First-principles data

- cesium thorium telluride Cs2ThTe3 in C2/m: HSE calculated minimum vertical gap between the valence and conduction bands 2.80 eV, calculated band gap in the presence of spin-orbit coupling 2.55 eV, volumetric mass density 5.28 g/cm3, energy above the lowest-energy combination of other phases -46 meV per atom
- Ba3(AsO4)2 in R-3m: HSE calculated minimum vertical gap between the valence and conduction bands 6.57 eV, calculated band gap in the presence of spin-orbit coupling 6.35 eV
- Sc2Al3 in Fdd2: r²SCAN current spin polarisation (positive for majority spin) 0.00 %, smallest principal value of the plasma frequency tensor 2.63 eV, ħω_p (largest principal component) 3.47 eV, resistivity–mean free path product 16.5 10⁻¹⁶ Ω m², (ρλ)_min (best transport axis) 14.3 10⁻¹⁶ Ω m², (ρλ)_max (worst axis) 23.6 10⁻¹⁶ Ω m²
- potassium zinc oxide K2Zn6O7 in P42/mnm: r²SCAN volume per atom 13.0 A^3/atom [expt.: K2Zn6O7 (P42nm): volume = 13.20 Å³/atom (diffraction)]
- Zr-Au-Al compound Zr3Au2Al in Fd-3m: r²SCAN volume per atom 19.7 A^3/atom
- cesium fluorochromate in Cc: HSE06+D3 magnetic moment 0.00 μ_B/atom
- AlCa2FeO3P in P4/nmm: r²SCAN volume per atom 12.8 A^3/atom
- As2Mg4PRb in P4/mmm, (001) face: r2SCAN+rVV10 (remark: may be polar) surface energy per unit area 0.88 J/m^2
- CuHgISe in Pna21: r2SCAN+rVV10 volumetric mass density 7.07 g/cm3, energy above the lowest-energy combination of other phases 14 meV per atom, cohesive energy of the solid 2.50 eV per atom
- erbium gallium sulfide Er4GaS2 in Cmcm: r²SCAN electron-phonon resistivity at 300 K 93.3 micro-ohm cm
- Ba3Nb2S7 in I4/mmm: r²SCAN calculated E_g 0.00 eV
- hafnium zirconium nitride Hf4ZrN6 in Cmcm, (130) face: r²SCAN surface energy per unit area 1.77 J/m^2
- ordered Sb2Se2.625S0.375 in P-1: an independent-particle absorption spectrum (r2SCAN, shifted to HSE06's gap) calculated offset of the absorption edge above E_g 0.07 eV, 589 nm birefringence 1.669, 589 nm refractive index 5.39
- Ag5Zn4Al in P4/mmm: r²SCAN incompressibility 109 GPa
- calcium lanthanum silicide CaLa3Si8 in P-4m2: r²SCAN magnetic moment 0.00 μ_B/atom
- barium chromium oxide Ba3CrO6 in Cmc21: r²SCAN volume per atom 20.2 A^3/atom
- Nd-Cd compound NdCd6 in I4/mmm, (110) face: r²SCAN surface energy per unit area 0.60 J/m^2
- silver magnesium tin sulfide Ag2MgSnS4 in P-42m: Boltzmann equation in r2SCAN ratio of coherence conductivity κ_c to total lattice thermal conductivity κ_L at 300 K (BTE with the r2SCAN functional) 12.54 %, κ_L anisotropy (max/min) at 300 K from the r²SCAN phonon BTE 1.58, lowest principal lattice thermal conductivity at 300 K from the phonon Boltzmann equation with r2SCAN force constants 0.80 W/m·K, mean relative spectral width of the phonon modes at 300 K from Boltzmann transport theory at the r²SCAN level 5.67 %, BTE-calculated mean phonon thermal conductivity κ_ph at 300 K using the r²SCAN functional 1.11 W/m·K
- calcium niobium oxide Ca3Nb2O8 in R-3m: r²SCAN volume per atom 14.4 A^3/atom
- rubidium silver scandium telluride RbAg2Sc3Te6 in C2/m: r²SCAN volumetric mass density 5.27 g/cm3, energy above the lowest-energy combination of other phases 4 meV per atom, cohesive energy of the solid 3.81 eV per atom
- Bi2C4O6 in C2/m: HSE06+D3 lattice thermal conductivity κ_a at 300 K (Boltzmann transport, HSE06 hybrid functional) 0.81 W/m·K, κ_L along b at 300 K (BTE, HSE06) 2.68 W/m·K, HSE06 κ_ph(300 K) along the crystallographic c axis from the Peierls–Boltzmann equation 3.67 W/m·K, 4ph share of the total scattering rate of heat-carrying phonons at 300 K (HSE06 phonon BTE) 25.0 %, largest principal value of the lattice thermal conductivity tensor at 300 K (HSE06, phonon BTE) 3.69 W/m·K, thermal-conductivity-weighted median phonon mean free path at 300 K from HSE06 BTE calculations 6.9 nm
- strontium gallium oxide SrGa4O7 in C2/c: HSE calculated minimum vertical gap between the valence and conduction bands 4.36 eV
- Cd3Cl3Sb in Pm: r2SCAN+rVV10 formation energy -0.85 eV per atom
- As2La3Te in P-3m1, (10-13) face: r²SCAN surface energy per unit area 0.72 J/m^2
- BaSb2O6 in P-31m: HSE ε(0) 9.4
- Ag3TeSe4 in Cmmm: r2SCAN+rVV10 E_p,mid/E_p,max of the three principal plasma energies 0.97, solar absorption efficiency of a flat surface 37 %, luminous transmittance in daylight (10 nm film) 19 %, localized surface plasmon resonance quality factor −ε_1/ε_2 at 633 nm 0.19, optical reflectance for 633 nm light 62 %, reflectivity difference ΔR between polarisations at λ = 633 nm 9 points
- ordered NiGe0.125Si0.875 in P-1: r²SCAN incompressibility 176 GPa
- S2TeY2 in P-3m1: HSE06+D3 calculated E_g 2.38 eV
- barium trisulfide in P-421m, carriers: holes: HSE HSE06 hole effective mass along the lightest direction 1.37 mₑ, largest principal hole effective mass (HSE06) 1.80 mₑ, assured valence-band density of states effective mass at the HSE06 level 1.54 mₑ, valence band complexity factor N_v*K* from HSE06 0.9, assured p-type complexity factor at the HSE06 level 0.9, minimum vertical separation between the two highest valence bands near the VBM (HSE06) 0.04 eV
- La2Ni2Cd3 in Cmmm: anisotropic Eliashberg theory in r2SCAN T_c (anisotropic Eliashberg, r2SCAN, any SOC correction included) 2.2 K
- zirconium palladium nitride Zr4Pd2N in Fd-3m, wavelength: 633, thickness: 10: r2SCAN, from the optical spectrum plasma frequency of the conduction electrons 2.05 eV
- magnesium cadmium telluride MgCd2Te3 in Imm2: HSE calculated E_g 2.12 eV